When cubic Nb6AlSn (321) (#200) is calculated with r2SCAN, the work function φ is 3.91 eV.
We ran r2SCAN+rVV10 on orthorhombic MoF6 (010) and found that its surface energy γ is 0.12 J m⁻².
We ran r2SCAN+rVV10 on monoclinic Ba2SnTe3 (#12) and found that its formation enthalpy is -1.44 eV per atom.
We ran r2SCAN on hexagonal Tl3TaO4 (#173) and found that its ε(0) is 8.9.
In the lab, Ga2S3 (Cc) shows a volume of 21.34 Å³/atom (294 K, diffraction). We ran r2SCAN+rVV10 on alpha′-Ga2S3 (#9) and found that its average volume per atom is 21.4 Å3/atom.
We ran r2SCAN+rVV10 on monoclinic Ag2HgSnTeS3 (#8) and found that its formation enthalpy is -0.24 eV per atom.
We ran r2SCAN on orthorhombic La2Cu2Al (112) (#71) and found that its surface energy γ is 0.95 J m⁻².
Experiment gives Pb3O4 (P42/mbc) a volume of 18.20 Å³/atom (293 K, diffraction). We ran r2SCANh on minium (Pb3O4) and found that its average volume per atom is 18.6 Å3/atom.
We ran r2SCAN on orthorhombic CaPtGa (#62) and found that its mass per unit volume is 8.52 g/cm3, its energy above the lowest-energy combination of other phases is -25 meV per atom, its crystal binding energy relative to isolated atoms is 4.52 eV per atom and its total density of states (TDOS) at EF is 0.55 per eV per atom.
When trigonal GaGeO3 (#162) is calculated with ensemble Monte Carlo (on r2SCAN's valleys corrected by HSE06), the electron drift velocity reduction from E_peak to 2E_peak is 36 %, the maximum electron drift velocity is 2.65 10⁷ cm/s, the field E at which electron vd reaches 90% of v_max is 290 kV/cm, the μe along the field (Monte Carlo) is 350 cm²/Vs, the electron peak-velocity field is 420 kV/cm and the average carrier energy for electrons under a 100 kV/cm applied field is 0.064 eV.
We ran r2SCAN on Mg2SnGeP4 (I-4) and found that its electronic contribution to the dielectric constant is 8.27, its lowest zone-centre optical mode frequency is 101 1/cm, its highest zone-centre vibrational frequency including the LO shift is 404 1/cm and its highest principal value of the static permittivity tensor ε(0) is 11.1.
We ran r2SCAN+rVV10 on CaMgF4 (Cmc21) and found that its formation enthalpy is -4.04 eV per atom.
We ran r2SCAN on Nb2Se2S (P21/m) and found that its mass per unit volume is 6.28 g/cm3, its energy above the lowest-energy combination of other phases is 38 meV per atom, its crystal binding energy relative to isolated atoms is 5.28 eV per atom and its total density of states (TDOS) at EF is 0.37 per eV per atom.
We ran r2SCAN+U on A-site-ordered perovskite SrCu3Sn4O12 and found that its largest local moment is 0.70 μB, its magnetic polarization J is 0.15 T and its energy gain of the FM state over the most stable alternative spin configuration is 1 meV per magnetic atom.
When trigonal Mg2ZnAs2 (#156) is calculated with HSE06, the lattice thermal conductivity along the most conductive direction at room temperature from the Boltzmann transport equation with HSE06 is 1.99 W/m-K.
We ran r2SCAN on CrUO4 (Pbcn) and found that its calculated bandgap is 1.41 eV.
When monoclinic Ti6C2O (#12) is calculated with r2SCAN, the mass per unit volume is 4.71 g/cm3, the energy above the lowest-energy combination of other phases is 60 meV per atom, the crystal binding energy relative to isolated atoms is 6.24 eV per atom and the total density of states (TDOS) at EF is 0.77 per eV per atom.
We ran r2SCAN on Ca2Zn7Ga (P-4m2) and found that its r2SCAN electron-phonon resistivity at room temperature in the lowest-resistivity direction, including any SOC correction is 13.86 μΩ cm.
When tetragonal MnCoGe4 (#87) is calculated with r2SCAN, the formation enthalpy is 0.04 eV per atom.
We ran r2SCAN on B20 PtAl (210) and found that its surface energy γ is 1.85 J m⁻².
We ran r2SCAN, with independent particles on tetragonal Ba2MoO4 (#139) and found that its film extinction coefficient at 193 nm is 0.74 and its refractive index n of the film at 193 nm is 2.28.
When Li2CdGeS4 (Pmn21) is measured, the band gap is 3.1 eV (powder, diffuse reflectance). We ran DD-r2SCANH with spin-orbit coupling on orthorhombic Li2CdGeS4 (#31) and found that its calculated bandgap is 4.22 eV.
We ran r2SCAN on tetragonal Mn4RuGa5 (100) (#83) and found that its surface energy γ is 1.32 J m⁻².
We ran Boltzmann equation in the hybrid HSE06 on Sc2SiTe (P63/mmc) (temperature: 300, grain: 20) (remark: without scattering by electrons; metallic, and in good metals electrons carry most of the heat; the lattice part leaves out scattering by electrons, so may be too high) and found that its orientationally averaged κph at room temperature from the BTE with HSE06 force constants is 7.56 W/m-K, its HSE06 Boltzmann-transport lattice thermal conductivity κl along the poorest-conducting direction at room temperature is 7.31 W/m-K, its lattice thermal conductivity anisotropy ratio κ_max/κ_min at room temperature (BTE, HSE06) is 1.05 and its directionally averaged HSE06 κL at room temperature with 20 nm grains is 3.03 W/m-K.
When tetragonal K2ZnGeTe4 (#121) is calculated with r2SCAN, the shear modulus is 12 GPa and the Young's modulus (Y) is 30 GPa.
When zinc blende BePo is calculated with DD-RSH-CAM with spin-orbit coupling, the calculated lowest direct band-to-band transition energy minus band gap in DD-RSH-CAM is 0.32 eV.
When Sc4TeS2 (Cmcm) is calculated with r2SCAN+rVV10, the mass per unit volume is 4.37 g/cm3, the energy above the lowest-energy combination of other phases is 26 meV per atom, the crystal binding energy relative to isolated atoms is 5.26 eV per atom and the total density of states (TDOS) at EF is 0.58 per eV per atom.
When orthorhombic Y6CdTl5 (010) (#65) is calculated with r2SCAN, the surface energy γ is 0.83 J m⁻².
When tetragonal MnNi2 (#141) is calculated with r2SCAN+DMFT at 600 K with a fixed double counting, the relative change in resistivity for a tenfold reduction in the assumed scattering rate is 14 %, the paramagnetic-state power factor at 600 K from dynamical mean-field theory is 4.7 μW/(cm K²) and the electronic thermal conductivity κe in the paramagnetic state at 600 K from DMFT is 14.8 W/m-K.
We ran HSE06 on monoclinic SrAlTaO5 (#15) and found that its calculated min. direct gap is 5.63 eV.
When monoclinic Sr2La2Cr3SbO12 (#12) is calculated with r2SCAN, the mass per unit volume is 6.39 g/cm3, the energy above the lowest-energy combination of other phases is 5 meV per atom and the crystal binding energy relative to isolated atoms is 5.80 eV per atom.
We ran HSE06 on Mg2NiNb2O8 (C2/c) and found that its calculated min. direct gap is 4.74 eV.